{"compound": "Cu3Au2Sn", "space_group": "C2", "method": "r²SCAN", "atomic volume [A^3/atom]": 15}
{"compound": "TiIrO4", "space_group": "Pmn21", "method": "MACE-MPA-0 (machine-learned potential)", "atomic volume [A^3/atom]": 11}
{"compound": "BaAuO2", "space_group": "R-3m", "method": "r²SCAN", "atomic volume [A^3/atom]": 23}
{"compound": "Cd2Si2AsP3", "space_group": "C2", "method": "PET-OMAD-S (machine-learned potential)", "atomic volume [A^3/atom]": 22}
{"compound": "Cs4CrTe4", "space_group": "I-42m", "method": "r²SCAN", "atomic volume [A^3/atom]": 49}
{"compound": "Cd8TeSe4S3", "space_group": "Cm", "method": "HSE", "atomic volume [A^3/atom]": 28}
{"compound": "CeCuOTe", "space_group": "P4/nmm", "method": "GGA-PBEsol", "atomic volume [A^3/atom]": 19}
{"compound": "ordered W0.8Mo0.2Si2", "space_group": "C2/m", "method": "MACE-MPA-0 (machine-learned potential)", "atomic volume [A^3/atom]": 14}
{"compound": "LuHCl", "space_group": "R-3m", "method": "r²SCAN+D3(BJ)", "atomic volume [A^3/atom]": 17}
{"compound": "GaN", "space_group": "P-6m2", "method": "r²SCAN+rVV10", "atomic volume [A^3/atom]": 13, "lab value": "GaN (P63mc): volume 11.52 Å³/atom (diffraction)"}
{"compound": "InSn5", "space_group": "Cmmm", "method": "PET-OMat-S (machine-learned potential)", "remark": "doubtful: it relaxed to a cell whose proportions differ from the given one's by over 8%", "atomic volume [A^3/atom]": 28}
{"compound": "Hf3ZrMo2Si4", "space_group": "Amm2", "method": "HISS", "atomic volume [A^3/atom]": 17}
{"compound": "Cu2BiSbS2F4", "space_group": "Amm2", "method": "HSE", "atomic volume [A^3/atom]": 18}
{"compound": "Al12Co2Ni", "space_group": "C2/m", "method": "GGA-PBEsol", "atomic volume [A^3/atom]": 15}
{"compound": "NbNi4", "space_group": "Imma", "method": "r²SCAN+rVV10", "atomic volume [A^3/atom]": 12}
{"compound": "CaCu2SiSe3Te", "space_group": "Cm", "method": "GGA-PBEsol", "atomic volume [A^3/atom]": 23}
{"compound": "Ti6N2O", "space_group": "P-31m", "method": "r²SCAN+D3(BJ)-ATM", "atomic volume [A^3/atom]": 12}
{"compound": "CaTcF6", "space_group": "Fm-3m", "method": "LDA", "atomic volume [A^3/atom]": 17}
{"compound": "ZnCdHgS3", "space_group": "Cc", "method": "GGA-PBEsol", "atomic volume [A^3/atom]": 23}
{"compound": "LuTlPo2", "space_group": "R-3m", "method": "GGA-PBEsol", "atomic volume [A^3/atom]": 34}
{"compound": "TaTiNbW4Cr", "space_group": "Cm", "method": "PET-OMat-S (machine-learned potential)", "atomic volume [A^3/atom]": 16}
{"compound": "WHfTeS3", "space_group": "Cm", "method": "r²SCAN+rVV10", "atomic volume [A^3/atom]": 22}
{"compound": "ordered In0.75Ga0.25As", "space_group": "Amm2", "method": "PET-OMat-S+D3(BJ) (machine-learned potential)", "atomic volume [A^3/atom]": 29}
{"compound": "Y2Rh3Si", "space_group": "P63/mmc", "method": "r²SCAN", "atomic volume [A^3/atom]": 17}